Simulation summary

At the HSE06 level, TaRh4Al5 (P4/mmm, No. 123) (lattice parameters set to TaNi4Al5 values) shows an average DOS within approximately ±0.2 eV of the Fermi level of 0.221 states/eV per atom.
According to r2SCAN, Zr4O2SbS (P-6m2, No. 187) (lattice parameters set to Zr4C2SbS values) has an average nearest-neighbor distance of 2.459 angstrom and an average O-site bond length (6 nearest neighbors) of 2.326 angstrom.
According to HSE06, GaAl3N3As (Cm) has a mean atomic volume of 13.3 Å3/atom.
At the HSE06 level, Pb5S2Se2Te (R3m) (-1% uniaxial strain along [0001]) shows a theoretical energy band gap of 0.82 eV.
At the HSE06 level, Ti3Ir2PdGaAl2 (Amm2, No. 38) shows an average DOS within approximately ±0.2 eV of the Fermi level of 0.141 states/eV per atom.
According to HSE06, BaZnSi (P-6m2, No. 187) has a theoretical energy band gap of 0.00 eV.
According to optB88-vdW, PdAu4In (P-1, No. 2) has an average DOS within approximately ±0.4 eV of the Fermi level of 0.331 states/eV per atom.
At the PBEsol+DMFT level, ZrIr2Ni (P4/mmm, No. 123) shows a largest long-lived d-shell local moment in the paramagnetic state of 0.129 μB, a largest equal-time local magnetic moment of any d shell of 1.065 μB and a mass enhancement m*/m of 1.177.
According to r2SCAN, RbRhSe2 (R-3m, No. 166) has a m_e* of 0.32 m_0.
According to rMS-RPBEl, TaSi5Mo2Ru4 (I4/mmm, No. 139) has an average DOS within approximately ±0.4 eV of the Fermi level of 0.464 states/eV per atom.
At the G0W0+BSE level, SrSc2HfO6 (R-3, No. 148) shows a binding energy E_b of the lowest-energy direct exciton of 0.959 eV, an E_opt (first bright exciton) of 5.441 eV and a refractive index at λ = 589 nm from the Bethe–Salpeter equation of 1.977.
According to r2SCAN, InSeS (P2_1/c, No. 14) has a mean atomic volume of 26.6 Å3/atom.
According to Tersoff (force field), zinc blende Si0.5Ge0.5 (+3.6% [001] uniaxial strain) has a strain-induced change in total energy of 9.262 meV/atom and a uniaxial normal stress (compression negative) of 3.918 GPa.
At the r2SCAN level, Ag4In3SnSb4 (Pm, No. 6) (remark: doubtful: the k-mesh, or the interpolation on it, may be too coarse) shows an average DOS within approximately ±0.4 eV of the Fermi level of 0.396 states/eV per atom and a max. Γ phonon freq. (computed cell) of 141.3 1/cm.
At the BEEF-vdW level, B4P3Sb (P3m1, No. 156) (+0.5% [1-100] uniaxial strain) (remark: doubtful: the gap is so narrow that the bands may be crossed or inverted) shows a theoretical smallest valence-to-conduction band gap at the same k-point of 1.067 eV.
According to r2SCAN0, Al2NP (R3m) (at 2.5 GPa) has a theoretical smallest valence-to-conduction band gap at the same k-point of 1.283 eV.
At the r2SCAN level, TaHfSi2P2 (P4mm, No. 99) shows an average DOS within approximately ±0.2 eV of the Fermi level of 0.201 states/eV per atom, a Drude plasma energy ħω_p averaged over directions of 4.021 eV, a Drude ħω_p (ab-plane component) of 4.685 eV, an ω_p ∥ c of 2.145 eV, a (ρλ)_avg over directions of 22.46 10⁻¹⁶ Ω m² and a bulk resistivity × MFP, basal plane of 17.19 10⁻¹⁶ Ω m².
At the HSE06 level, Ba2GaTaO6 (Fm-3m) shows a theoretical energy band gap of 5.49 eV.
At the HSE06 level, BaSr2PbSb2O (I4mm, No. 107) shows a density of 5.951 g/cm3, an average nearest-neighbor distance of 2.822 angstrom, a unit-cell edge length a of 4.997 angstrom, a cell parameter along the c axis of 17.42 angstrom, an average distance from Sr to the nearest atom of 2.525 angstrom and an average distance from Pb to the nearest atom of 3.075 angstrom.
According to SevenNet-0 (machine-learned potential), PtPdAgSb (F-43m, No. 216) has an elastic constant C11 of 128.4 GPa, an elastic constant C12 of 134.2 GPa and an elastic constant C44 of 26.21 GPa.
At the G0W0+BSE level, calcite CaCO3 (R-3c) (+1.5% biaxial strain in the (10-10) plane) shows a binding energy E_b of the lowest-energy direct exciton of 3.098 eV, an E_opt (first bright exciton) of 7.222 eV and a refractive index at λ = 589 nm from the Bethe–Salpeter equation of 1.641. Experimentally, unstrained CaCO3 (R-3c) has a refractive index of 1.58 (powder, pigment average, visible).
At the optPBE-vdW level, TaS2 (R-3m) (-2.4% uniaxial strain along [1-100]) (remark: without LO-TO splitting) shows a highest optical phonon frequency at Γ of 365 1/cm. As measured, unstrained TaS2 (2H, P63/mmc) has a highest zone-centre phonon of 404 cm⁻¹ (single crystal, 300 K, Raman spectroscopy).
According to HSE06, Mg2Zn3Se4Te (R3m) (-1.2% uniaxial strain along [1-100]) (remark: without LO-TO splitting) has a highest optical phonon frequency at Γ of 338 1/cm.
At the GFN1-xTB (tight binding) level, Pb4CdSe2Te3 (R3m) shows a VRH shear modulus G of 28.70 GPa, an E_Hill of 76.56 GPa, an elastic constant C11 of 120.5 GPa, an elastic constant C12 of 48.65 GPa, an elastic constant C13 of 65.54 GPa and an elastic constant C33 of 92.47 GPa.
At the PBEsol level, LaScGa2 (P4/mmm, No. 123) (+0.5% [001] uniaxial strain) shows a mean atomic volume of 21.7 Å3/atom.
At the vdW-DF-cx level, CoGe (Pnma) shows a theoretical energy band gap of 0.00 eV. Measurements on CoGe (P213) find a band gap of 0 eV (metallic, no gap).
According to PET-OMAD-S (machine-learned potential), Y2Pt3PdZn2 (P3m1, No. 156) has a lowest optical-branch frequency at the BZ center (negative for an imaginary mode) of 59.15 1/cm.
At the r2SCAN level, Mn2Mo (I4/mmm, No. 139) (remark: doubtful) shows a heat of formation of 0.14 eV/atom.
According to PBEsol, ordered KSe0.5S0.5 (P6_3mc, No. 186) (+1.5% equibiaxial strain in (0001)) (remark: without LO-TO splitting) has a highest optical phonon frequency at Γ of 356 1/cm.
At the TPSSh level, GeSi2 (I4_1/amd, No. 141) (1.5 GPa) shows a theoretical smallest valence-to-conduction band gap at the same k-point of 0.999 eV.
According to HSEsol, TaNi2Si2 (I4/mmm) has an average DOS within approximately ±0.2 eV of the Fermi level of 0.236 states/eV per atom.
At the PBEsol level, Sc3Ag2 (P-3m1, No. 164) shows an average DOS within approximately ±0.2 eV of the Fermi level of 1.293 states/eV per atom, a VRH shear modulus G of 27.57 GPa, an E_Hill of 73.64 GPa, an elastic constant C11 of 106.0 GPa, an elastic constant C12 of 61.78 GPa and an elastic constant C13 of 52.23 GPa.